{"formula": "1T-ZrS2 monolayer, free-standing, with adjacent upper-face and lower-face S vacancies at minimum separation and one Bi atom", "xc": "rev-vdW-DF2 on r2SCAN+rVV10 geometries", "remark": "not checked against measurements; may not be converged; the empty opening is metastable; leaving the opening costs more", "barrier to pass through the sheet from where it lands [eV]": 1.65}
{"formula": "an O vacancy near the interface of Al2O3 on As-terminated In0.5Ga0.5As(001)", "case": "1.8 Å into the amorphous Al2O3 from interface 1, the upper As-terminated (001) face of In0.5Ga0.5As against Al2O3, total charge +1, reaction: H in the O vacancy → the vacancy + H on a nearby anion", "xc": "HSE06 hybrid DFT", "remark": "one path at one site in one model; an end point may not be fully relaxed; may include a change elsewhere in the stack; more than one step, with one saddle converged; the path dips below its end; not checked against measurements", "reverse barrier [eV]": 0.64}
{"formula": "the reaction Ni(CH3N(CH3)CH2C(CH3)O)(dmap)* → Ni(dmap)* + CH3N(CH3)CH2C(CH3)O* on Ni-terminated δ-Ni2Si(100) (axes b < a < c)", "case": "dmap: 1-dimethylamino-2-propoxide", "xc": "rev-vdW-DF2", "remark": "this method missed its lab check; the surface itself rearranges; the barrier may be too low, as DFT didn't follow the whole path; the barrier may be far too high, as the path may not begin at the reactant's lowest pose", "activation barrier from the adsorbed reactant [eV]": 0.57}
{"formula": "Cl at the coincidence interface of Rh(111) with N-terminated wurtzite AlN(000-1)", "case": "one solute atom per 0.75 nm², matched at 4:3 surface cells, rotated by 30°, AlN strained by -0.1% and -0.1%", "xc": "r2SCAN meta-GGA", "remark": "not checked against measurements; an idealized interface, with no sites tried inside the AlN; includes a transfer of charge that parted faces wouldn't have", "free-surface segregation energy from a substitutional site in bulk Rh (negative if bound) (solute on the AlN fracture surface) [eV]": -4.03}
{"formula": "non-crystalline ZrF4", "case": "reaction ZrCl* + F* + SiCl4(g) → ZrCl2* + SiFCl3(g) at a top Zr atom (originally bonded to 6 F), 1.39 nm² supercell", "xc": "rev-vdW-DF2//r2SCAN+rVV10", "remark": "not checked against measurements; a state may be metastable; one site of one small amorphous model", "reaction energy of the ligand's uptake [eV]": 0.09}
{"formula": "4H-silicon carbide", "case": "F atom occupying a C lattice site (FC), quasi-cubic C site, spin moment 0 μB in charge state +1 and 1 μB in charge state 0", "xc": "r2SCAN meta-GGA", "mass-weighted displacement ΔQ between the charge states (+1/0) [amu^½ Å]": 1.92, "largest displacement of an atom between the charge states (+1/0) [Å]": 0.29}
{"formula": "clean β-Si3N4(0001) surface", "case": "surface N atom (bonded to 2 Si, and to B of the adsorbate; 0.3 Å below the adsorbate-free surface's top heavy atom) beside reacted BCl3 (split into BCl2 (on N and Si) and Cl (on Si)), at a coverage of 0.67/nm²", "xc": "r2SCAN on r2SCAN+rVV10 geometries", "remark": "the surface is metastable, as it has a lower form; other products may be lower", "Bader charge of N (ground state) [e]": -2.29, "Bader charge of N (with the core hole, counting its charge) [e]": -1.73}
{"formula": "one CO molecule on free-standing graphene with a ten-atom hole (two fused rings) whose 8 rim atoms each carry one H", "xc": "r2SCAN+rVV10", "remark": "r2SCAN+rVV10 missed its lab check on the few such cases measured", "energy relative to the free gas (at the transition state for passing through) [eV]": 0.205, "adsorption energy (in its physisorption well, negative if bound) [eV]": -0.145, "barrier to pass through the sheet from its physisorption well [eV]": 0.35}
{"formula": "gaseous Sn(NCO)4", "case": "name: tetrakis(isocyanato)tin", "xc": "ωB97M-V//ωB97X-D3(BJ)", "Sn 5s share of the extra electron's orbital in the relaxed anion [%]": 32, "Sn 5p share of the extra electron's orbital in the relaxed anion [%]": 25, "N 2p share of the extra electron's orbital in the relaxed anion [%]": 19, "O 2p share of the extra electron's orbital in the relaxed anion [%]": 10, "C 2p share of the extra electron's orbital in the relaxed anion [%]": 6, "N 2s share of the extra electron's orbital in the relaxed anion [%]": 5}
{"formula": "Mo(CH3C(CH2)(CH3)N) adspecies on the Si-terminated (110) surface of Mo5Si3", "xc": "rev-vdW-DF2", "remark": "this method missed its lab check", "formation energy (against Mo(s), CH4(g), NH3(g) and H2(g)) [eV]": 3.25}
{"formula": "a-HfO2 with an OH site density of 6.7 sites/nm²", "case": "reaction C4H12NSi* + H2 → C4H13NSi + H* at a full inhibitor layer of bis(dimethylamino)dimethylsilane (bound by SiMe2(NMe2)2 + H* → SiC4H12N* + C2H7N; 1.7 per nm²), surface cell area 1.19 nm²", "xc": "ωB97M-V//r2SCAN+rVV10", "remark": "r2SCAN+rVV10 missed its lab check on layers' densities and losses; from a constrained structure, not a true saddle; one patch of a glass that a learned potential made", "activation barrier (from the adsorbed state) [eV]": 2.84, "transition-state energy (relative to the separated reactants) [eV]": 2.77}
{"formula": "the second transition state in the aqueous cleavage of the Si-O bond of Si(OH)3-OSiH3 (a cluster model of SiO2) by HCl", "case": "3 further explicit waters, etchant at 1 mol/L, its parts already together, associative path; at this point: Si-O breaks", "xc": "ωB97M-V/SMD//B3LYP-D4", "Si-O Wiberg bond order (bond to the leaving group)": 0.23, "intrinsic atomic orbital charge on the central Si [e]": 1.75, "intrinsic atomic orbital charge on the leaving O [e]": -0.86}
{"formula": "gas-phase dissociative ionization e⁻ + MoCpMe → MoMe + Cp⁺ + 2 e⁻", "xc": "PBE0-D3(BJ)//ωB97X-D3(BJ)", "remark": "not checked against measurements", "thermochemical threshold energy at 0 K [eV]": 11.39}
{"formula": "Ga-doped 3C-SiC (F-43m) with 3.7% of the Si sites substituted (1.8×10²¹ cm⁻³)", "case": "neutral dopants in a periodic supercell, undoped r2SCAN lattice parameters, without SOC", "xc": "LAK on r2SCAN geometries", "remark": "the same calculation in HSE06 missed its lab check", "calculated change in the band gap on doping (between the host-like band edges) [eV]": -0.102}
{"formula": "reaction Ru(Me-amd)(CO)* → Ru(Me-amd)* + CO* on Ru(10-11)", "case": "Me-amd: N,N'-dimethylacetamidinate", "xc": "harmonic transition-state theory on r2SCAN+rVV10//rev-vdW-DF2", "remark": "the same calculation in rev-vdW-DF2 missed its lab check on barriers", "log10 of the backward rate constant in s⁻¹ (300 °C, per site at unit coverages)": 7.7}
{"formula": "IrAl", "sg": "Pm-3m", "case": "Ru on Ir's site", "xc": "r2SCAN meta-GGA", "relaxation volume (216-site supercell) [Å³]": -1.4, "distance from the defect atom to the nearest Al atom [Å]": 2.57, "Bader charge of the Ru defect atom [e]": -1.92}
{"formula": "isolated P⁰–Zr⁰ atom pair", "case": "minimum-energy electronic state among those found", "xc": "scalar-relativistic r2SCAN", "energy of the next electron configuration found above the lowest (1 Å apart) [eV]": 0.09, "energy of the next electron configuration found above the lowest (1.2 Å apart) [eV]": 0.89, "energy of the next electron configuration found above the lowest (1.3 Å apart) [eV]": 0.09, "energy of the next electron configuration found above the lowest (1.4 Å apart) [eV]": 0.21, "energy of the next electron configuration found above the lowest (1.5 Å apart) [eV]": 0.06, "energy of the next electron configuration found above the lowest (1.6 Å apart) [eV]": 0.18}
{"formula": "Mo(111) slab with a single W-for-Mo substitution at 5.2 Å depth", "xc": "BEEF-vdW on rescaled rev-vdW-DF2 geometries", "remark": "the same calculation in rev-vdW-DF2 missed its lab check on pure metals", "substitution energy (W taken from solid W, Mo returned to solid Mo) [eV]": 0.02}
{"formula": "(0001)-oriented α-Al2O3 with a hydroxylated surface, 15.3 bridge-bonded OH per nm²", "case": "reaction O-H* + GaEt3 → O-GaEt2* + C2H6 (first ligand exchange), 1.37 nm² supercell", "xc": "r2SCAN+rVV10", "remark": "this method missed its lab check on barriers; a higher saddle may lie on the way; a lower path may exist", "activation barrier (from the adsorbed state) [eV]": 1.30, "transition-state energy (relative to the separated reactants) [eV]": 0.02, "reverse barrier (from the adsorbed products) [eV]": 1.96, "overall barrier (largest rise from any state to a later one, desorption included) [eV]": 1.30}
{"formula": "PH3 adsorbed on Si(100)-(2×1), with one H on each dimer atom", "case": "coverage 0.85 per nm², intact", "xc": "ωB97M-V//r2SCAN+rVV10", "remark": "not checked against measurements", "adsorption energy (negative if bound) [eV]": -0.29}
{"formula": "metal-ferroelectric-metal stack of (001)-oriented Pca2_1 ZrO2 and Si-terminated NiSi2(001) at zero bias", "case": "8 cation layers, fluorite (C1) NiSi2 pseudomorphic to the film, single ferroelectric domain, abrupt junctions, P relative to centrosymmetric cubic fluorite", "xc": "LDA on r2SCAN+rVV10 geometries", "remark": "not checked against measurements; the electrode is strained by up to 5.8%; an electrode reconstructed", "out-of-plane electric field in the film (negative if it opposes the polarization) [MV/cm]": -0.2}
{"formula": "amorphous Ga-Zn-O with Ga:Zn = 5:1", "case": "O atom (neighbours Ga at 1.87 Å (which has 4 O), Ga at 1.88 Å (4 O), Zn at 2.01 Å (5 O); H at 2.16 Å; 2.16 Å from the defect) at interstitial H (charge 0; as H on metal; nearest metals Zn at 1.9 Å, Ga at 1.9 Å, Ga at 2.2 Å, Ga at 2.9 Å and Zn at 2.9 Å)", "xc": "r2SCAN meta-GGA", "remark": "a learned potential made the glass; this form is never the stable one in HSE06", "net s spin on the atom (in its PAW sphere) [electrons]": 0.003, "net p spin on the atom (in its PAW sphere) [electrons]": 0.083}
{"formula": "the gas-phase reaction GeMe3(NiPr2) → GeHMe3 + iPrN=CMe2", "xc": "transition-state theory on ωB97M(2)//PBE0-D3(BJ)", "remark": "not checked against measurements", "log10 of the high-pressure rate constant in s⁻¹ (200 °C)": -19.9, "log10 of the high-pressure rate constant in s⁻¹ (300 °C)": -14.1, "log10 of the high-pressure rate constant in s⁻¹ (400 °C)": -10.1}
{"formula": "electron-induced fragmentation of gas-phase CaO into O⁺, a neutral calcium atom and 2 outgoing electrons", "xc": "r2SCAN-D4//ωB97X-D3(BJ)", "remark": "not checked against measurements", "thermochemical threshold energy at 0 K [eV]": 18.41}
{"formula": "gas-phase dissociative ionization e⁻ + SiHMeCl → SiHMe + Cl⁺ + 2 e⁻", "xc": "B2GP-PLYP-D3(BJ)//ωB97X-D3(BJ)", "remark": "not checked against measurements", "thermochemical threshold energy at 0 K [eV]": 16.67}
{"formula": "cation-codoped polar orthorhombic ZrO2 containing In (3.12% of cation sites) and Ta (3.12% of cation sites)", "case": "no applied stress, one SQS realization with cell contents Zr30InTaO64", "xc": "r2SCAN+rVV10", "mean Bader charge of In [e]": 2.04, "mean Bader charge of Zr [e]": 2.69, "mean Bader charge of Ta [e]": 3.04, "mean Bader charge of O [e]": -1.34}
{"formula": "reaction 2 IrSi(s) + SiH2Cl2(g) → 1/2 Ir4Si5(s) + 1/2 SiCl4(g) + H2(g)", "xc": "r2SCAN+rVV10//rev-vdW-DF2", "remark": "not checked against measurements", "electronic reaction energy [eV]": -0.38, "reaction free energy with each gas at 1 bar (200 °C) [eV]": -0.51, "reaction free energy with each gas at 1 bar (300 °C) [eV]": -0.53, "reaction free energy with each gas at 1 bar (400 °C) [eV]": -0.55}
{"formula": "an isolated pair of neutral Cr and Lu atoms", "case": "lowest electronic state found, relative to the separate atoms", "xc": "scalar-relativistic LDA", "remark": "not checked against measurements", "interaction energy (0.7 Å apart) [eV]": 624.2, "interaction energy (0.8 Å apart) [eV]": 349.9, "interaction energy (0.9 Å apart) [eV]": 199.7, "interaction energy (1 Å apart) [eV]": 116.9, "interaction energy (1.1 Å apart) [eV]": 69.64, "interaction energy (1.2 Å apart) [eV]": 41.52}
{"formula": "CsCl-type RuGa", "xc": "RPBE", "lattice constant a [Å]": 3.0482, "expt.": "a = 3.01 Å (diffraction)"}
{"formula": "gas-phase EI fragmentation WF3Cl2 + e⁻ → [WF3Cl]⁺ + Cl + 2e⁻", "xc": "CCSD(T)//ωB97X-D3(BJ)", "remark": "not checked against measurements", "thermochemical threshold energy at 0 K [eV]": 11.92}
{"formula": "[SbF(OH)4]²⁻ in aqueous solution", "case": "distorted square-based pyramid, 2S+1 = 1", "xc": "ωB97M-V/SMD//B3LYP-D4 with no outer waters", "Wiberg bond order from Sb to F": 0.25, "lowest Wiberg bond order from Sb to hydroxide": 0.45, "highest Wiberg bond order from Sb to hydroxide": 0.59}
{"formula": "atomic hydrogen adsorbed as a layer on Al-terminated Al3Ta(110)", "case": "supercell area of 1.4 nm²", "xc": "rev-vdW-DF2", "remark": "at best metastable in rev-vdW-DF2; lies above a mixture of thinner and denser layers in rev-vdW-DF2", "work function (21.5 per nm²) [eV]": 4.64, "mean Bader charge per adsorbate (21.5 per nm²) [e]": -0.74}